First-principles data

| Compound | Symmetry | Functional | Remark | Calculated band gap including spin-orbit coupling [eV] | experiment |
|---|---|---|---|---|---|
| Ni4PdPt5 | Pmmm | r²SCAN | - | 0.00 | - |
| monoclinic Pt8Al2Ge | C2/m | r²SCAN | - | 0.00 | - |
| tetragonal LaTiIr2Zn | I-4m2 | r²SCAN | - | 0.00 | - |
| orthorhombic Pa3Ni4Si4 | Immm | r²SCAN | - | 0.00 | - |
| monoclinic ErY2In3Te6 | C2/m | r2SCAN+rVV10 | 4f levels left out | 0.00 | - |
| Sc2Au4Zn3 | C2/m | r²SCAN | - | 0.00 | - |
| triclinic K4SmNp3O12 | P-1 | r2SCAN+U | 4f levels left out | 1.70 | - |
| orthorhombic CsYbInSe3 | Cmcm | r2SCAN+rVV10 | - | 0.00 | - |
| Co5Pt2 | C2/m | r²SCAN | - | 0.00 | - |
| triclinic Pt2Ag13 | P-1 | r²SCAN | - | 0.00 | - |
| NaCl-type SnSe | - | HSE06 | - | 0.20 | SnSe (Pnma): band gap 0.88 eV (polycrystal, 95% dense, UV-Vis-NIR reflectance) |
| NiPtTe4 | P2/m | HSE06 | - | 0.00 | - |
| RuIr | Pmmn | r²SCAN | - | 0.00 | - |
| Am2SnS5 | Pbam | r²SCAN | - | 0.00 | - |
| tetragonal ThSnN | P4/nmm | r²SCAN | - | 0.00 | - |
| BaMgSnSb2 | Cmc21 | HSE06 | - | 0.00 | - |
| cubic CmAg5 | F-43m | r²SCAN | - | 0.00 | - |
| HfIr2Zn | P4/mmm | r²SCAN | - | 0.00 | - |
| monoclinic YbCuW2O8 | P2/c | r²SCAN | - | 0.00 | - |
| cubic NiRh2Te4 | Fd-3m | HSE06 | - | 0.00 | - |
| tetragonal Ru4RhPt4 | I4/mmm | r²SCAN | - | 0.00 | - |
| tetragonal LaIrPF | P4/nmm | r²SCAN | - | 0.00 | - |
| monoclinic Ca8Pt2Si | Cm | r²SCAN | - | 0.00 | - |
| monoclinic Sr3Sn2N2 | P21/m | r2SCAN+rVV10 | - | 0.00 | - |
| orthorhombic K2LiTlSb2 | Ibam | r2SCAN+rVV10 | - | 0.00 | - |
| tetragonal NiCoTe2 | P-4m2 | r2SCAN+rVV10 | - | 0.00 | - |
| cubic Tl4AgZn3F12 | Im-3m | HSE06 | - | 1.44 | - |
| orthorhombic La3NiSn7 | Amm2 | r²SCAN | - | 0.00 | - |
| rhombohedral Cs4Rb3KH8 | R-3m | HSE06 | - | 3.33 | - |
| rhombohedral K4LiPa3Se8 | R-3m | r2SCAN+rVV10 | - | 0.00 | - |
| cubic Rb4CaZn3F12 | Im-3m | HSE06 | - | 6.96 | - |
| tetragonal LaSbS | P4/nmm | HSE06 | - | 0.00 | - |